Computed values

SevenNet-0 (machine-learned potential) gives trigonal ordered Mg$_{0.5}$Zn$_{0.5}$CuO$_2$ in P3m1 a cell volume per atom of 12.0 Å³/atom.

GGA-PBE gives ω-tantalum metal in P6/mmm a cell volume per atom of 18.6 Å³/atom. When Ta (P-421m) is measured, the volume is 18.44 Å³/atom (295 K, diffraction).

CHGNet 0.3.0 (machine-learned potential) predicts that cubic Cs$_2$SnCl$_6$ (cesium tin(IV) chloride) in Fm$\bar{3}$m (P = 1 GPa) has a cell volume per atom of 31.7 Å³/atom. Experiment gives Cs2SnCl6 (Fm-3m) at ambient pressure a volume of 30.78 Å³/atom (diffraction).

MACE-MPA-0 (machine-learned potential) predicts that NbTa in Cmmm has a cell volume per atom of 18.3 Å³/atom.

GGA-PBE predicts that monoclinic LuSbPNF$_2$ in Pm (ε$_{biax}$ = +2.4% in the (010) plane) has a cell volume per atom of 19.0 Å³/atom.

r²SCAN gives orthorhombic ordered SnS$_{0.25}$Se$_{0.5}$Te$_{0.25}$ in Pmmm a cell volume per atom of 27.6 Å³/atom.

PBE+D4 gives CdSe5 in Pmn21 a cell volume per atom of 31.9 Å³/atom.

GGA-PBEsol gives hexagonal AuNiO$_2$ in P6$_3$/mmc (-1.5% uniaxial deformation along [1$\bar{1}$00]) a cell volume per atom of 11.1 Å³/atom.

r²SCAN predicts that K2NiO2 in I4/mmm (-3% biaxial strain in the (001) plane) has a cell volume per atom of 18.8 Å³/atom. In experiments on unstrained K2NiO2 (I4/mmm), the volume is 20.06 Å³/atom (diffraction).

MACE-MPA-0 (machine-learned potential) gives TiSiC2 in P63mc (+0.8% uniaxial strain along [0001]) a cell volume per atom of 11.6 Å³/atom.

SevenNet-0 (machine-learned potential) predicts that orthorhombic ordered In$_{0.75}$Al$_{0.25}$Sb$_{0.75}$As$_{0.25}$ in Pmmm (+1.6% uniaxial deformation along [100]) has a cell volume per atom of 26.6 Å³/atom.

DFT-LDA predicts that rhombohedral ordered Hg$_{0.5}$Zn$_{0.5}$S in R3m has a cell volume per atom of 21.7 Å³/atom.

LAK gives cubic titanium monocarbide a cell volume per atom of 10.4 Å³/atom. When it is measured, the volume is 10.13 Å³/atom (diffraction).

r²SCAN predicts that SiO2 in P6222 (+2% biaxial strain in the (10-10) plane) has a cell volume per atom of 13.9 Å³/atom. Measurements on unstrained SiO2 (P6222) find a volume of 13.23 Å³/atom (diffraction).

GGA-PBE predicts that orthorhombic K$_3$RbSeTe$_4$ in Imm2 has a cell volume per atom of 43.4 Å³/atom.

PW91 gives cubic hafnia a cell volume per atom of 11.0 Å³/atom. Experiment gives it a volume of 11.15 Å³/atom (diffraction).

GGA-PBEsol predicts that tetragonal ordered Hf$_{0.5}$Zr$_{0.5}$SiO$_4$ in I$\bar{4}$ (+2% uniaxial deformation along [001]) has a cell volume per atom of 9.8 Å³/atom.

GGA-PBEsol predicts that Cs2SnI6 in Fm-3m (-1% biaxial strain in the (001) plane) has a cell volume per atom of 42.6 Å³/atom. As measured, unstrained Cs2SnI6 (Fm-3m) has a volume of 43.67 Å³/atom (293 K, diffraction).

MACE-MPA-0 (machine-learned potential) gives PtNiGa2 in P4/mmm (remark: doubtful: it relaxed to a cell whose proportions differ from the given one's by over 8%) a cell volume per atom of 13.9 Å³/atom.

PET-OMat-S (machine-learned potential) predicts that orthorhombic CrTiHfN$_3$ in Imm2 has a cell volume per atom of 10.2 Å³/atom.

MEAM (force field) gives Mn2FeNi3 in Pmmm (-1% uniaxial strain along [100]) a cell volume per atom of 11.6 Å³/atom.

r²SCAN predicts that TaVO5 in P21/m (at 3 GPa) has a cell volume per atom of 12.7 Å³/atom. Measurements on TaVO5 (Pnma) at ambient pressure find a volume of 16.19 Å³/atom (diffraction).

GGA-PBEsol predicts that trigonal GaAl$_5$As$_6$ in P3m1 has a cell volume per atom of 22.9 Å³/atom.

GGA-PBE gives trigonal TaWCO in P3m1 a cell volume per atom of 12.9 Å³/atom.